CsPbBrCl₂ in P4/mmm
functional: DFT-PBE
remark: doubtful: the cell and its end members may not have kept one structure
energy relative to the composition-weighted average of CsPbBr₃ and CsPbCl₃ in their Pm3̄m forms: 1.728 meV atom⁻¹

chalcopyrite silver gallium disulfide in I4̄2d
functional: DFT-PBEsol
V/N: 21.2 Å³/atom
experiment: volume 21.15 Å³/atom (diffraction)

CrNiSe₂ in P3̄m1, bismuth-for-selenium substitution, 1 in 18
functional: DFT (r2SCAN)
density of states within about 0.4 eV of the Fermi energy: 0.403 states/eV per atom
spin polarisation in the vicinity of the Fermi level: 60.98 %
net magnetic moment of the simulation cell (spin only): 19.17 Bohr magnetons
highest spin magnetic moment among all atomic sites: 3.064 Bohr magnetons

Heusler Co₂MnSi in Fm3̄m
functional: DFT (LDA)
magnetization M: 1.25 μB per atom
experiment: saturation moment per atom 1.268 μB (L2_1 full Heusler, 4 K, neutron diffraction)

ZrGe₂Si₃N₈ in Pm
functional: PET-MAD-S 1.6 (machine-learned potential)
G_Hill: 32.04 GPa
Young's modulus (Voigt–Reuss–Hill average): 91.00 GPa
highest Γ-point phonon frequency of the simulation cell: 1036 cm-1
Poisson's ratio (Voigt–Reuss–Hill average): 0.420
polycrystalline longitudinal elastic wave velocity vl: 7.412 km s⁻¹
polycrystalline transverse sound velocity: 2.752 km s⁻¹

Mo2WS5Se in P3m1, Al substituting for W, 1 in 4
functional: PBE+D3(BJ)
calculated E_gap (HOMO-LUMO): 0.000 eV

ordered Ga₀.₂Al₀.₈P₀.₄Sb₀.₆(112̄0) surface in R3m, 4.2 Å film
functional: DFT-PBEsol
IP: 5.34 eV

Cs4PF in Pmn21
functional: DFT-PBEsol
formation energy: -1.00 eV atom⁻¹

Mg2Hg2Se3S in Fmm2
functional: DFT-PBEsol
polycrystalline longitudinal elastic wave velocity vl: 3.555 km s⁻¹
polycrystalline transverse sound velocity: 1.625 km s⁻¹
Debye characteristic temperature from elastic data: 182.8 K

Pd₅Ni(101̄0) surface in P3̄m1, 9.6 Å film
functional: DFT-PBE
magnetization M: 0.41 μB per atom

MoSeTe in P3m1, two-dimensional (2D) nanosheet, 2 layers
functional: HSE06@PBE
conduction band minimum below the vacuum level: 3.21 eV

B₄P₃N in P4̄3m
functional: SCAN
harmonic average of the effective mass of holes over crystal directions: 0.278 m_0
energy relative to the composition-weighted average of BN and BP in their F4̄3m forms: 364.7 meV atom⁻¹

YGa₂N₃ in P3m1, neutral native nitrogen interstitial, 24-atom cell
functional: DFT-PBEsol
remark: doubtful: the moment doesn't fit the electron count, so bands are partly filled on this k-mesh
net magnetic moment of the simulation cell (spin only): 0.892 Bohr magnetons
highest spin magnetic moment among all atomic sites: 0.183 Bohr magnetons

rhombohedral Bi2Te3 in R-3m, sheet, 1 layer
functional: PBE+D3(BJ)
calculated electronic band gap: 1.06 eV
experiment: Bi2Te3 (R-3m): band gap 0.1 eV (film, 2 layers, Scanning tunnelling spectroscopy)

C14 Laves phase TiFe₂
functional: DFT (r2SCAN)
remark: doubtful
spin polarisation in the vicinity of the Fermi level: -11.54 %
highest spin magnetic moment among all atomic sites: 2.561 Bohr magnetons
experiment: ordered moment 1.4 μB (for Fe, the largest, on the 6h site, at 4 K)

GaAl₂As₃(112̄0) surface in P3m1, 6.0 Å film
functional: DFT-PBEsol
conduction band minimum below the vacuum level: 5.06 eV

NiCu(1 1 0) surface in C2/m, 7.1 Å film
functional: DFT-PBEsol
density of states within about 0.2 eV of the Fermi energy: 1.239 states/eV per atom
spin polarisation in the vicinity of the Fermi level: -69.06 %
highest spin magnetic moment among all atomic sites: 0.557 Bohr magnetons

cubic rubidium tetrahydridoborate(0 0 1) surface in F4̄3m, 7.0 Å film
functional: DFT-PBE
γ_surf: 0.09 J/m2

Co₂Ag₂Al₃(0 1 0) surface in Cm, 7.1 Å film
functional: PW91
WF: 3.97 eV

BiSb₃Se₃Te₃(0 1 0) surface in Cm, 8.3 Å film
functional: DFT-PBE
mean NN distance: 2.706 angstrom
vertical distance between the film's topmost and bottommost nuclei: 9.893 angstrom
shortest interatomic contact: 2.570 angstrom

Ge₇Si₅ in P3m1, arsenic-for-germanium substitution (site 6 of 7), 14.3% As
functional: LAK
calculated E_gap (HOMO-LUMO): 0.000 eV

TiMo₂(0 1 0) surface in Fmmm, 11.4 Å film
functional: EAM (force field)
γ_surf: 1.90 J/m2

KO₃Br in R3m, rubidium-for-potassium substitution, 1 in 7
functional: DFT (LDA)
substitution energy: -0.05 eV

TaWN₂(1 0 0) surface in Imm2, 8.7 Å film
functional: optB88-vdW
calculated electronic band gap: 0.00 eV